DFT results

Nd4InSbS9 (P4_32_12) by HSE06 hybrid DFT → E_f -1.72 eV/atom
Nb3Se5Cl7 (P2_1/m) by DFT (PBEsol) → E_f -1.05 eV/atom
black orthorhombic CsPbI3 by HSE06+D3 → E_f -1.12 eV/atom; vs observed: formation enthalpy -538.9 kJ/mol (solution calorimetry in DMSO)
α-KLuW2O8 by revPBE → E_f -2.39 eV/atom
Re4Si7 (Cm) by DFT (PBE) → E_f -0.41 eV/atom
schreibersite (Fe3P) by r2SCAN0 → E_f -0.27 eV/atom; vs observed: formation enthalpy -164 kJ/mol, or -0.425 eV/atom (298 K)
L12 ErPt3 by PET-OMat (a learned potential that was trained on PBE), at its own relaxed structure and not DFT's → E_f -1.06 eV/atom; vs observed: formation enthalpy -370 kJ/mol, or -0.97 eV per atom (give or take 0.019, by direct synthesis calorimetry)
LuNiSi3 (Cmmm) by PBE+D3 → E_f -0.73 eV/atom
inverse spinel MgFe2O4 (Imma) by RPBE → E_f -1.58 eV/atom; vs observed: MgFe2O4 (α, cubic, Fd-3m): formation enthalpy -1428 kJ/mol
cubic Lu2O3 by vdW-DF-cx → E_f -3.67 eV/atom; vs observed: formation enthalpy -449 kcal/mol
CaMg2 (P6_3/mmc) by LAK → E_f -0.13 eV/atom; vs observed: formation enthalpy -40.2 kJ/mol (Laves phase, 298 K, Sn solution calorimetry)
monoclinic MoO2 by DFT-LDA → E_f -2.32 eV/atom; vs observed: formation enthalpy -587.9 kJ/mol (298 K, Kubaschewski thermochemical tables)
monoclinic SrCrO4 by r2SCAN+rVV10 → E_f -2.59 eV/atom; vs observed: formation enthalpy -2.479 eV/atom (monoclinic)
β-BeI2 by DFT (PBEsol) → E_f -0.56 eV/atom; vs observed: BeI2 (phase not stated): formation enthalpy -189 kJ/mol (298 K)
SrGa2S4 (Fddd) by rev-vdW-DF2 → E_f -1.24 eV/atom
2-MnP4 by revTPSS → E_f -0.38 eV/atom
MnNi (P4/mmm) by optB88-vdW → E_f -0.17 eV/atom
1T-PtS2 (P-3m1) by HSE06 hybrid DFT (remark: it relaxed far from the starting structure) → E_f -0.45 eV/atom; vs observed: formation enthalpy -26.7 kcal/mol (CdI2 type, 298 K)
FeSi-type OsSi by B3LYP → E_f -0.34 eV/atom; vs observed: formation enthalpy -65.2 kJ/mol, or -0.338 eV/atom (298 K)
Nb2CAs MAX phase (P63/mmc) by r2SCAN meta-GGA → E_f -0.75 eV/atom
SnF4 (I4/mmm) by HSE06 hybrid DFT → E_f -2.48 eV/atom; vs observed: formation enthalpy -1188 kJ/mol (298.15 K)
perovskite LaInO3 by r2SCAN+D4 → E_f -2.85 eV/atom
K2B4O7 (P-1) by vdW-DF-cx → E_f -2.47 eV/atom; vs observed: K2B4O7 (phase not stated): formation enthalpy -796.9 kcal/mol (polycrystal, 298 K, solution calorimetry)
PbF2 (Fm-3m) by optB88-vdW → E_f -2.53 eV/atom; vs observed: formation enthalpy -675.99 kJ/mol (β, 298.15 K)
w-AlN by optB86b-vdW → E_f -1.58 eV/atom; vs observed: formation enthalpy -318 kJ/mol (298.15 K)
PtSe2 (P-3m1) by RPBE (remark: it relaxed far from the starting structure) → E_f -0.37 eV/atom
LuCd4O(BO3)3 (Cm) by HSE06 hybrid DFT → E_f -2.10 eV/atom
spinel ZnCr2Se4 by optB86b-vdW → E_f -0.57 eV/atom
BiTeCl (P63mc) by DFT (PBEsol) → E_f -0.59 eV/atom; vs observed: formation enthalpy -165 kJ/mol (give or take 0.023, at 298 K, from vapour pressures)
α-BeCl2 (Ibam) by BEEF-vdW, with its ensemble's spread → E_f -1.55 eV/atom; vs observed: formation enthalpy -490.8 kJ/mol (orthorhombic, 298 K)
Mn2Al3Si3O11(OH)3 (P21/m) by vdW-DF-cx → E_f -2.41 eV/atom
CsLu7Se11 (Cmce) by r2SCAN+D3 → E_f -2.09 eV/atom